Simulation summary

Compound & Space group & Case & lab value & Method & Atomic volume [Å³/atom] \\
\hline
HfNb2Ru3 & P4/mmm & - & - & HSE06 & 16.0 \\
LaCoSi & I41md & - & - & r2SCAN+rVV10 & 19.9 \\
V$_2$ZrB$_2$ & #139 & - & - & r²SCAN & 11.6 \\
C54 titanium digermanide & #70 & +0.5% (001) biaxial strain & unstrained TiGe2 (Fddd): volume 15.97 Å³/atom (diffraction) & PBEsol & 15.6 \\